Calculated properties

We ran GGA-PBE on Li2CSe3 [P63/mcm] and found that its computed E_g is 0.00 eV.
When Al3P2As [Imm2] is calculated with GGA-PBE, the computed E_g is 1.53 eV.
We ran DFT-LDA on HfZr2TiN4 [Fmmm] and found that its computed E_g is 0.00 eV.
When In2AlAs2Sb [Imm2] is calculated with DFT-LDA (remark: doubtful: the gap is so narrow that the bands may be crossed or inverted), the computed E_g is 0.03 eV.
We ran HSE06@PBE on CdZnS2 [P3m1] (+2% uniaxial strain along [0001]) and found that its computed E_g is 2.31 eV.
We ran LDA (VWN) on SnGeSSe3 [P3m1] (-0.8% biaxial strain in the (0001) plane) and found that its computed E_g is 0.00 eV.
When Ni5Au3 [I4/mmm] is calculated with DFT-LDA, the computed E_g is 0.00 eV.
We ran r2SCAN meta-GGA on V10Sn3Si3 [P-62m] (-1.2% biaxial strain in the (10-10) plane) and found that its computed E_g is 0.00 eV.
We ran HSE06@PBE on Mo2S3Se [P3m1] and found that its computed E_g is 1.17 eV. When Mo2S3Se (alloy, P63/mmc) is measured, the optical gap is 1.79 eV (1 layer, photoluminescence).
When Ba2SrPbO [P4/mmm] (+1.2% biaxial strain in the (001) plane) is calculated with GGA-PBE, the computed E_g is 0.00 eV.
When BaCaNb2O6 [P4/mmm] is calculated with r²SCAN+rVV10, the computed E_g is 0.00 eV.
When ZrTiO4 (zirconium titanate) [P21/c] is calculated with HSE06 hybrid DFT, the computed E_g is 3.75 eV. In the lab, ZrTiO4 (alloy, Pbcn) shows a band gap of 3.65 eV (diffuse reflectance at room temperature).
When BaCaZr2O6 [P4/mmm] (at 8 GPa) is calculated with HSE06@PBE, the computed E_g is 5.18 eV.
When stishovite (silicon dioxide) is calculated with DFT-LDA, the computed E_g is 5.67 eV. When SiO2 (P42/mnm) is measured, the optical gap is 8.75 eV (single crystal, 290 K, optical absorption threshold).
When BaSrAl8 [Cmmm] (+0.8% uniaxial strain along [100]) is calculated with DFT-LDA, the computed E_g is 0.00 eV.
When SnGe3Si2N8 [Imm2] (+1% biaxial strain in the (001) plane) is calculated with HSE06@PBE, the computed E_g is 3.34 eV.
We ran LAK on FeSe [Cmme] (+1.2% biaxial strain in the (001) plane) and found that its computed E_g is 0.29 eV.
When rock-salt calcium telluride [Fm-3m] (+2% uniaxial strain along [001]) is calculated with HSE06@PBE, the computed E_g is 2.37 eV. In the lab, unstrained CaTe (Fm-3m) shows an optical gap of 4.1 eV.
When CdHgSe2 [P-4m2] (-4.5% biaxial strain in the (001) plane) is calculated with GGA-PBE, the computed E_g is 0.00 eV.
When Ti3Nb2Ru5 [P2/m] (+1.6% uniaxial strain along [100]) is calculated with r2SCAN meta-GGA, the computed E_g is 0.00 eV.
When Hf4N3 [I4/mmm] is calculated with vdW-DF-cx, the computed E_g is 0.00 eV.
When Cu2GaScO4 [P-3m1] is calculated with HSE06+D3(BJ)-ATM, the computed E_g is 2.48 eV.
When YScAl2N4 [Cmmm] (at 16 GPa) is calculated with GGA-PBE, the computed E_g is 0.66 eV.
When lucabindiite (KAs4O6Cl) is calculated with GGA-PBEsol, the computed E_g is 2.99 eV.